{"compound": "trigonal CaZn₂P₂", "space_group": "P-3m1", "method": "PET-MAD-S 1.6 (machine-learned potential)", "average κ_L at room temperature [W/mK]": 6.420, "lattice thermal conductivity κ_⊥ (normal to c) at room temperature [W/mK]": 7.039, "κ_L along the c axis at room temperature [W/mK]": 5.183, "κ_l,avg (300 K, no isotope scattering) [W/mK]": 6.675, "lab value": "thermal conductivity = 3.3 W/(m K) (295 K, experimental lattice thermal conductivity)"}
{"compound": "rock-salt titanium monocarbide", "system": "-1.2% biaxial strain in the (001) plane", "method": "r2SCAN meta-GGA", "ρλ along the c-axis [10⁻¹⁶ Ω m²]": 23.76, "strain energy [meV atom⁻¹]": 5.600, "average in-plane stress (σ_xx + σ_yy)/2 (tensile > 0) [GPa]": -7.615}
{"compound": "trigonal TiSiC₂", "space_group": "P3m1", "method": "DFT (PBEsol)", "computed lowest direct bandgap [eV]": 1.039}
{"compound": "tetragonal WIr₂Cu", "space_group": "P4/mmm", "method": "r2SCAN meta-GGA", "ρ_0λ averaged over transport directions [10⁻¹⁶ Ω m²]": 6.117, "basal-plane resistivity scaling figure of merit (ρ_0λ) [10⁻¹⁶ Ω m²]": 5.346, "ρλ along the c-axis [10⁻¹⁶ Ω m²]": 8.598, "ν_H": 0.295, "aggregate compressional wave velocity V_P [km/s]": 4.956, "transverse wave speed c_T in a polycrystalline solid [km/s]": 2.672}
{"compound": "NbRuNiSi2", "space_group": "I-4m2", "method": "PET-OMAD-S (machine-learned potential)", "K_0 [GPa]": 204}
{"compound": "tetragonal Ti₂RuAl₅", "space_group": "P4/mmm", "method": "MACE-MPA-0 (machine-learned potential)", "remark": "without LO-TO splitting", "highest-frequency Γ mode without LO–TO splitting [cm^-1]": 328}
{"compound": "hexagonal graphite (carbon)", "method": "DFT-LDA", "cell volume per atom [Å^3/atom]": 8.6, "lab value": "volume = 8.82 Å³/atom (diffraction)"}
{"compound": "cubic InB₃N₄", "space_group": "P-43m", "method": "DFT (PBE)", "remark": "without LO-TO splitting", "highest-frequency Γ mode without LO–TO splitting [cm^-1]": 978}
{"compound": "tetragonal CdPbSe₂", "space_group": "P-4m2", "method": "DFT (PBE)", "enthalpy of formation [eV/atom]": -0.47}
{"compound": "trigonal CaZn₂As₂", "space_group": "P-3m1", "system": "at 6 GPa", "method": "r2SCAN meta-GGA", "effective mass of electrons [m0]": 0.30}
{"compound": "rhombohedral LiScS₂", "space_group": "R-3m", "system": "+0.75% uniaxial strain along [1-100]", "method": "PET-MAD-S 1.6 (machine-learned potential)", "strain energy [meV atom⁻¹]": 0.382, "tension-positive uniaxial stress [GPa]": 0.913}
{"compound": "hcp cadmium metal", "system": "at 1 GPa", "method": "DFT (PBEsol)", "near-Fermi-level density of states (DOS, window half-width ≈ 0.2 eV) [states/eV per atom]": 0.273}
{"compound": "aluminum arsenide (AlAs)", "system": "at 3 GPa", "method": "PET-OMat-S (machine-learned potential)", "average κ_L at room temperature [W/mK]": 76.02, "κ_l,avg (300 K, no isotope scattering) [W/mK]": 76.02, "lab value": "AlAs (F-43m) at ambient pressure: thermal conductivity = 98 W/(m K) (300 K)"}
{"compound": "InScN2", "space_group": "P-4m2", "system": "on the lattice of InGaN2", "method": "DFT (PBEsol)", "harmonic average of the effective mass of holes over crystal directions [m0]": 0.961}
{"compound": "hcp rhenium", "space_group": "P6₃/mmc", "system": "+2.4% biaxial strain in the (0001) plane, other dimensions held", "method": "r2SCAN meta-GGA", "remark": "without LO-TO splitting", "highest-frequency Γ mode without LO–TO splitting [cm^-1]": 100}
{"compound": "NaTl-type LiZn", "space_group": "Fd-3m", "method": "DFT (PBEsol)", "Debye temperature derived from elastic moduli [K]": 362.7}